Calculated properties

With r2SCAN meta-GGA, we obtain for Ba<sub>3</sub>Zr<sub>3</sub>O<sub>8</sub> (#123) a compression modulus of 126 GPa. With r2SCAN meta-GGA, we obtain for Os<sub>2</sub>ZnGa<sub>2</sub> (#139) a compression modulus of 205 GPa. With r2SCAN+rVV10, we obtain for Na<sub>2</sub>MgB<sub>4</sub>C<sub>4</sub> (#13) a compression modulus of 156 GPa. With r2SCAN meta-GGA, we obtain for TlHf<sub>2</sub>S<sub>4</sub> (#62) a compression modulus of 69 GPa. Calculations on β-Ga<sub>2</sub>Se<sub>3</sub> with r2SCAN+rVV10 yield a compression modulus of 38 GPa. Experimentally, it has a bulk modulus of 51 GPa (powder, high-pressure X-ray diffraction). Calculations on Co<sub>16</sub>MoO<sub>6</sub>(TeO<sub>4</sub>)(TeO<sub>6</sub>)<sub>3</sub>(TeO<sub>3</sub>)<sub>3</sub> (#1) with r2SCAN+U+rVV10 yield a compression modulus of 64 GPa. With r2SCAN+rVV10, we obtain for NaBa<sub>3</sub>Cu<sub>3</sub>P<sub>3</sub> (#160) a compression modulus of 32 GPa. Calculations on GaO (Pbca) with r2SCAN meta-GGA yield a compression modulus of 83 GPa. With r2SCAN meta-GGA, we obtain for RbSc<sub>15</sub>O<sub>4</sub> (#194) a compression modulus of 74 GPa. Calculations on ordered AcTe<sub>0.5</sub>Se<sub>0.5</sub> (#123) with r2SCAN+rVV10 yield a compression modulus of 60 GPa. With r2SCAN+rVV10, we obtain for KRhSe<sub>2</sub> (#166) a compression modulus of 62 GPa. With r2SCAN+rVV10, we obtain for AgTaS<sub>3</sub> (#63) a compression modulus of 98 GPa. With r2SCAN meta-GGA, we obtain for LaPt<sub>2</sub>Al (#194) a compression modulus of 109 GPa. Calculations on Ba<sub>6</sub>Sr<sub>4</sub>La<sub>2</sub>Cu<sub>3</sub>O<sub>6</sub>N<sub>6</sub> (#69) with DFT (PBEsol) yield a compression modulus of 75 GPa. With r2SCAN+rVV10, we obtain for Si<sub>5</sub>Se (#63) a compression modulus of 54 GPa. With r2SCAN meta-GGA, we obtain for Ba<sub>5</sub>O(PO<sub>4</sub>)<sub>3</sub> (#176) a compression modulus of 69 GPa.